Calculated properties

When VWB4 in P63mc, #186 (treated as non-magnetic) is calculated with DFT-PBE, the K_0 is 293 GPa.

When K4Na2S3 in Ama2, #40 is calculated with r2SCAN+rVV10, the heat of formation is -1.27 eV/atom.

When V6Ge2B in P-62m, #189 is calculated with DFT (r2SCAN), the shear modulus μ is 108 GPa and the Young's modulus is 273 GPa.

We ran DFT (r2SCAN) on WN2 in P-6m2, #187 and found that its magnetic moment per atom is 0.00 μ_B/atom.

We ran DFT (r2SCAN) on Mn3Cu3Ga2 in P-6m2, #187 and found that its heat of formation is -0.09 eV/atom.

When BaBeSiO4 in Cm, #8 is calculated with DD-r2SCANH with spin-orbit coupling, the DD-r2SCANH minimum direct gap minus fundamental gap is 0.05 eV.

We ran r2SCAN+rVV10 on Y4Si2Te9 in C2/m, #12 and found that its calculated energy gap is 0.98 eV.

We ran DFT (r2SCAN) on ThCo2Si2 in I4/mmm, #139 and found that its magnetic moment per atom is 0.29 μ_B/atom.

We ran r2SCAN+D3 on LaOI in P4/nmm, #129 and found that its theoretical density is 5.91 g/cm³ and its decomposition energy ΔE_d (compound minus competing phases) is -236 meV/atom.

We ran a test of r2SCAN+U+rVV10's magnetic order (no splitting calculated) on MgCo2Cl6 in Pnnm and found that its mean altermagnetic spin-splitting energy calculated with the HSE06 hybrid functional is 0.000 eV.

We ran DFT (r2SCAN) on Rh4CuAl3 in P4/mmm, #123 and found that its heat of formation is -0.89 eV/atom.

We ran DFT-PBE on MgTi8H7 in P-3m1, #164 and found that its heat of formation is -0.26 eV/atom.

When NaGdBr3Cl in P-1, #2 is calculated with r2SCAN+rVV10, the theoretical density is 4.53 g/cm³, the decomposition energy ΔE_d (compound minus competing phases) is 18 meV/atom and the cohesion energy is 3.98 eV/atom.

We ran DFT-PBE on HoTaOs2 in Fm-3m, #225 and found that its K_0 is 209 GPa.

When TlCdVO4 in Cc, #9 is calculated with DFT (r2SCAN), the volume is 18.0 Å^3/atom.

We ran DFT (r2SCAN) on Ba3CuTaN4 in P4/nmm and found that its magnetic moment per atom is 0.00 μ_B/atom.

We ran r2SCAN+D4 on Si2I2Br3 in P-1, #2 and found that its theoretical density is 3.44 g/cm³ and its decomposition energy ΔE_d (compound minus competing phases) is 190 meV/atom.

We ran DFT-PBE on CsIF6 in Cmcm, #63 and found that its heat of formation is -1.95 eV/atom.

We ran DFT-PBE on SbBO3 in R3, #146 and found that its theoretical density is 1.75 g/cm³, its decomposition energy ΔE_d (compound minus competing phases) is 23 meV/atom and its cohesion energy is 5.49 eV/atom.

We ran DFT (r2SCAN) on Ti3Pt in Pm-3m, #221 and found that its volume is 16.1 Å^3/atom. Measurements on Ti3Pt (Pm-3n) find a volume of 15.91 Å³/atom (diffraction).

When Ti2TaN3 in Immm, #71 is calculated with DFT-PBE, the heat of formation is -1.46 eV/atom.

We ran DFT (r2SCAN) on Mn4WS8 in Cm, #8 (remark: the magnetic order is undecided) and found that its magnetic moment per atom is 0.00 μ_B/atom.

When RbZr3I4Br2 in P-1, #2 is calculated with r2SCAN+D3, the volume is 33.3 Å^3/atom.

We ran r2SCAN+U on LiVSi2O6 in Pbcn, #60 and found that its largest local moment is 1.50 Bohr magnetons, its saturation magnetization is 0.00 T and its energy of the lowest non-ferromagnetic order relative to the ferromagnetic state is -17 meV per magnetic atom.

We ran DFT (r2SCAN) on MgSbAsO6 in P312 and found that its heat of formation is -1.80 eV/atom.

When potarite (PdHg) is calculated with DFT (r2SCAN), the theoretical density is 14.57 g/cm³, the decomposition energy ΔE_d (compound minus competing phases) is -34 meV/atom, the cohesion energy is 2.51 eV/atom and the density of states at the Fermi level is 0.25 per eV per atom. As measured, it has a density of 14.88 g/cm³ (potarite).

We ran DFT (r2SCAN) on Os2SbAsTe2 in P21, #4 and found that its heat of formation is -0.10 eV/atom.

When K2TlLa3Se6 in C2/m, #12 is calculated with DFT (r2SCAN), the electronic contribution to the dielectric constant from r2SCAN is 5.61.

When Sn5Sb2Te8 in P-3m1, #164 is calculated with r2SCAN+rVV10, the theoretical density is 6.37 g/cm³, the decomposition energy ΔE_d (compound minus competing phases) is 13 meV/atom, the cohesion energy is 3.08 eV/atom and the density of states at the Fermi level is 0.03 per eV per atom.

When KPdF3 in I4/mcm, #140 is calculated with DFT (r2SCAN), the theoretical density is 4.42 g/cm³, the decomposition energy ΔE_d (compound minus competing phases) is -26 meV/atom and the cohesion energy is 3.65 eV/atom. In the lab, KPdF3 (orthorhombic, GdFeO3 type, Pnma) shows a density of 4.4 g/cm³ (calculated from X-ray cell).

When Se in Pm-3m, #221 is calculated with r2SCAN+D3, the heat of formation is 0.22 eV/atom. In the lab, Se (amorphous, vitreous) shows a formation enthalpy of 5 kJ/mol (298 K).

We ran r2SCAN+rVV10 on Tl2(OH)Cl in P21/m and found that its heat of formation is -1.00 eV/atom.